Simulation summary

compound  space group  system  functional  remark  result  observed
Al5InAs4P2  P3m1  -  DFT-r2SCAN  -  onset of strong absorption (10 per μm) 3.148 eV; reflectance at 589 nm 27.97 %; refractive index at 589 nm 3.245; extinction coefficient at 589 nm 0.002; refractive index at 193 nm 1.487; extinction coefficient at 193 nm 2.824  -
CaRh3Ge2  P6/mmm  -3% uniaxial strain along [0001]  PBEsol+DMFT  -  computed band gap 0.0 eV  -
AlFeSrSe4  P4/nbm  P = 1 GPa  rSCAN  -  net magnetic moment 0.7 μB/atom  -
Pd7Mo  I4/mmm  (100)-plane biaxial strain: -1.5%  DFT-HSE06  -  density of states within about 0.2 eV of the Fermi level 0.638 states/eV per atom; energy relative to the unstrained cell 5.044 meV/atom; mean in-plane stress, positive in tension -3.658 GPa  -
SnTa  P63/mmc  -  DFT-r2SCAN  without LO-TO splitting  highest zone-center phonon frequency 232 cm-1  -
ScBiSb2S3Te3  Pm  -  mTASK  -  reflectance at 589 nm 44.17 %; refractive index at 589 nm 4.680; extinction coefficient at 589 nm 1.126; refractive index at 193 nm 1.001; extinction coefficient at 193 nm 1.852  -
C14H8Se2  P21/c  (100)-plane biaxial strain: -1%  r²SCAN+D3(BJ)  -  volume 11 Å³/atom  unstrained C14H8Se2 (P21/c): volume = 12.07 Å³/atom (298 K, diffraction)
ordered In0.5Ga0.25Al0.25N  Amm2  uniaxial strain ∥ [100]: +1%  B3PW91  -  computed band gap 2.2 eV  -
Mo3Ti2  R-3m  keeping the V2Mo3 lattice  DFT-r2SCAN  -  density of states within about 0.2 eV of the Fermi level 0.831 states/eV per atom  -
YAu5S4  P-1  -  DFT-PBEsol  -  formation energy -0.5 eV/atom  -
Cu2PtSc2  I4/mmm  -  SOGGA  -  density of states within about 0.2 eV of the Fermi level 0.387 states/eV per atom  -
Cu5Hg  P-62m  -  DFT-r2SCAN  -  bulk modulus 137 GPa  -
Cu2Au3Sn  Cmmm  -  PET-MAD-S 1.6 (machine-learned potential)  -  formation energy 0.0 eV/atom  -
ordered Y2LiIn0.5Ga0.5  R-3m  keeping the Y4Ag2InGa lattice  DFT-PBEsol  -  density of states within about 0.2 eV of the Fermi level 0.795 states/eV per atom  -
WTaPd4  P4/mmm  -  PET-OMat-S (machine-learned potential)  -  bulk modulus 188 GPa  -
AgGdO2  P63/mmc  -  SevenNet-l3i5 (machine-learned potential)  -  formation energy -2.2 eV/atom  -